Computed values

Crystal; Space group; Theory; Remark; Theoretical band gap [eV]; experiment
defect chalcopyrite ZnGa2Te4; I-4; r²SCAN; -; 1.49; band gap = 1.35 eV (defect chalcopyrite, 298 K, structure uncertain)
GaAsO4·H2O; P-1; HSE06; -; 4.84; -
Mn3AuN; Pm-3m; r²SCAN; -; 0.00; -
Pt8In; I4/mmm; r²SCAN; -; 0.00; -
Cs2HgSnSe4; I-42m; HSE06; -; 2.40; -
MgBeTe2; I-42d; HSE06; -; 2.86; -
MnPt7; Fm-3m; r²SCAN; -; 0.00; -
Ca2H3I; P-3m1; HSE06; -; 2.37; -
V3Si2O8; Cmce; HSE06; -; 1.88; -
SrLaAu3; Cmcm; r²SCAN; -; 0.00; -
Na7Al3O8; P-1; r2SCAN+rVV10; -; 3.51; -
In2SiTe; I-42d; r²SCAN; -; 0.79; -
Zn3Al2Te6; R3; G0W0 with spin-orbit coupling; -; 2.69; -
MgAl2Se2S2; R-3m; r²SCAN; -; 1.50; -
BiCuOS; P4/nmm; HSE06; -; 1.43; band gap = 1.1 eV (tetragonal ZrCuSiAs type, powder, 300 K, UV-Vis diffuse reflectance)
Tl2LaBr5; Pnma; HSE06; -; 3.97; -
Rb2AgVS4; Fddd; r2SCAN+rVV10; -; 1.57; -
PtIn6Ga2O8; Fm-3m; HSE06; -; 1.59; -
BaMg2O3; C2/m; HSE06; -; 4.25; -
TbMnO4; I4_1/amd; r2SCAN+U; 4f levels left out; 1.74; -
AlSiP3; Pnma; HSE06; -; 0.87; -
CoAs2O6; P-31m; HSE06; -; 4.27; -
LaAs5O9; Cm; r2SCAN+rVV10; -; 1.96; -
Bi2SeS2; Pnma; HSE06; -; 1.70; -